compound	symmetry	system	theory	remark	result	experimental value
MgWO4	I41/a	-	r2SCAN meta-GGA	-	calculated band gap 3.28 eV	MgWO4 (wolframite, monoclinic, P2/c): band gap = 4.06 eV
Ta4IrPdNi2Si8	Cm	-	r2SCAN meta-GGA	-	mean nearest-neighbour (NN) distance of palladium for a coordination number of 6 2.493 Å; mean nearest-neighbour (NN) distance of iridium for a coordination number of 6 2.470 Å	-
Sr3TaTi2O9	P-3m1	-	SOGGA	-	D(E) averaged from about 0.4 eV below to about 0.4 eV above EF 0.196 states/eV per atom	-
Sr2SeBr2	R-3m	-	rVV10	-	B0 22 GPa	-
Sr3Au2In7 (1 0 0) surface	C2/m	10.0 Å film	DFT (PBEsol)	-	D(E) averaged from about 0.2 eV below to about 0.2 eV above EF 0.523 states/eV per atom	-
FeRh2Al3	P4/mmm	neutral Fe-on-Rh antisite defect (Fe(Rh)), 24-atom cell	LAK	doubtful	D(E) averaged from about 0.4 eV below to about 0.4 eV above EF 0.403 states/eV per atom; spin polarization around the Fermi energy -29.38 %; total spin magnetic moment of the cell 6.924 μB; maximum local spin moment 2.536 μB	-
MnCo2Al	Fm-3m	(110) surface, 4.0 Å film	DFT (PBEsol)	-	D(E) averaged from about 0.2 eV below to about 0.2 eV above EF 1.419 states/eV per atom; maximum local spin moment 2.577 μB	-
BaMnPF	P4/nmm	-	DFT (PBEsol)	-	D(E) averaged from about 0.4 eV below to about 0.4 eV above EF 0.590 states/eV per atom; spin polarization around the Fermi energy -60.31 %; maximum local spin moment 1.247 μB	-
TiTa2Nb3Ru6	I4mm	neutral vacancy on the Ta sublattice (V(Ta)) (next to 1 Nb, 8 Ru, 4 Ta and 1 Ti), 24-atom cell	AM05	doubtful: the average over energy may be far from the value at the Fermi level itself, and can even change the other way	D(E) averaged from about 0.4 eV below to about 0.4 eV above EF 0.728 states/eV per atom	-
ordered AlAs0.4Sb0.6	R3m	neutral vacancy on the Al sublattice (V(Al)) (site 5 of 5), 40-atom cell, from the pure elements	AM05	doubtful: it includes the strain energy of another functional's geometry	formation enthalpy 2.35 eV	-
RbTl2NbSe4	I-42m	-	r2SCAN meta-GGA	-	E_onset (α = 10 μm⁻¹) 2.600 eV; power reflection coefficient at 589 nm 25.67 %; 589 nm refractive index 3.054; optical extinction coefficient at a wavelength of 589 nm 0.000; 193 nm refractive index 1.162; optical extinction coefficient at a wavelength of 193 nm 1.806	-
CaAs2	Pnma	Ge substituting for As (Ge(As)) (7-fold site), 1 in 16	r2SCAN meta-GGA	-	unit-cell edge length a 6.948 Å; cell parameter along the b axis 3.755 Å; c lattice constant 10.65 Å; average bond length at the dopant site (2 nearest neighbors) 2.497 Å; ΔV_atom/V_atom 0.055 %	-